{"formula": "Mg₂ZnO₃", "sg": "Immm", "xc": "r²SCAN", "longest distance from Zn to its first shell of neighbours [Å]": 2.141}
{"formula": "Fr6O2IBr", "sg": "P-6m2", "xc": "r²SCAN", "electron effective mass [electron masses]": 0.28}
{"formula": "LiNiBr₄", "sg": "I4̄", "xc": "HSE06", "remark": "not the ground state", "calculated band gap [eV]": 2.1}
{"formula": "SrHgSi", "sg": "P6₃/mmc", "xc": "rev-vdW-DF2", "formation energy [eV per atom]": -0.4}
{"formula": "Bi₂GeO₅", "sg": "Cmc2₁", "case": "+3% biaxial strain parallel to (001), zero out-of-plane strain", "xc": "HSE06", "calculated band gap [eV]": 3.8, "experiment": "Bi2GeO5 (orthorhombic, Cmc21): optical gap 3.35 eV (powder, nanostructure, from absorption edge near 370 nm, nanosheet microflowers, UV-vis diffuse reflectance)"}
{"formula": "Hf₂SnGeO₈", "sg": "C222", "xc": "GGA-PBEsol", "remark": "without LO-TO splitting", "highest zone-center phonon [cm⁻¹]": 815}
{"formula": "Hg2ZnSSe2", "sg": "Imm2", "xc": "HLE16", "calculated smallest direct gap [eV]": 0.771}
{"formula": "NbMo₂Se₂Te₄", "sg": "P3m1", "case": "at a pressure of 4.5 GPa", "xc": "HSE06", "density of states within about 0.2 eV of the Fermi level [states/eV per atom]": 0.324}
{"formula": "Na₂Hg₂TeSe", "sg": "C2/m", "xc": "LMBJ", "electron effective mass [electron masses]": 0.37}
{"formula": "InGa₄P₃As₂", "sg": "R3m", "case": "uniaxial strain ε = +1% along [112̄0]", "xc": "r²SCAN", "remark": "without LO-TO splitting", "highest zone-center phonon [cm⁻¹]": 379}
{"formula": "CdCuOS", "sg": "P4/nmm", "xc": "TM", "density of states within about 0.2 eV of the Fermi level [states/eV per atom]": 0.252}
{"formula": "Hf₄GaC₂Se", "sg": "P6̄m2", "xc": "r²SCAN", "resistivity from phonons at 300 K (in the basal plane) [μΩ cm]": 15.49, "resistivity from phonons at 300 K (along c) [μΩ cm]": 34.79, "electron-phonon coupling constant λ": 0.190, "electrons' mean free path at 300 K [nm]": 15.38}
{"formula": "Pb₄Cd₂Se₅Te", "sg": "P3̄m1", "xc": "GGA-PBEsol", "remark": "doubtful: the gap is so narrow that the bands may be inverted", "electron effective mass [electron masses]": 0.14}
{"formula": "alpha-tantalum", "xc": "GGA-PBEsol", "density of states within about 0.2 eV of the Fermi level [states/eV per atom]": 1.330, "mean Fermi velocity [10⁵ m/s]": 6.051, "Drude plasma energy (mean over directions) [eV]": 9.097, "resistivity times mean free path, ρλ (mean over directions) [10⁻¹⁶ Ω m²]": 4.133, "experiment": "plasma energy 7.2 eV (295 K, Drude fit)"}
{"formula": "VNbMoP₃", "sg": "R3", "xc": "GGA-PBEsol", "calculated band gap [eV]": 0.0}
{"formula": "Sn₂Ge₂STe₃", "sg": "R3m", "case": "-1.5% isotropic strain within the (0001) plane", "xc": "HSE06", "calculated smallest direct gap [eV]": 0.798}
{"formula": "LuFCl2", "sg": "C2/c", "xc": "HSE06", "calculated band gap [eV]": 6.4}
{"formula": "Co₄ZrTaSi₄", "sg": "Cmmm", "xc": "TM", "volume [Å³ per atom]": 13}
{"formula": "Y₃ScC₂S₂", "sg": "P3m1", "xc": "PET-OMat-S (machine-learned potential)", "formation energy [eV per atom]": -1.3}
{"formula": "TiAsH", "sg": "F-43m", "xc": "HSE06", "remark": "without LO-TO splitting", "highest zone-center phonon [cm⁻¹]": 329}
{"formula": "anatase titanium dioxide", "sg": "I4₁/amd", "case": "+2% biaxial strain parallel to (100), zero out-of-plane strain", "xc": "r²SCAN", "mean distance to the nearest neighbour [Å]": 1.957, "shortest distance from Ti to its first shell of neighbours [Å]": 1.947, "longest distance from Ti to its first shell of neighbours [Å]": 2.029}
{"formula": "cubic CaSiO3 perovskite", "sg": "Pm-3m", "xc": "TM", "volume [Å³ per atom]": 9, "experiment": "CaSiO3 (P-1): volume 12.56 Å³/atom (diffraction)"}
{"formula": "LuTeF", "sg": "R-3m", "xc": "HSE06", "lowest optical phonon at the zone centre (negative if imaginary) [cm⁻¹]": 18.14}
{"formula": "Mg2ZnCu3", "sg": "R-3m", "xc": "GGA-PBEsol", "formation energy [eV per atom]": -0.2}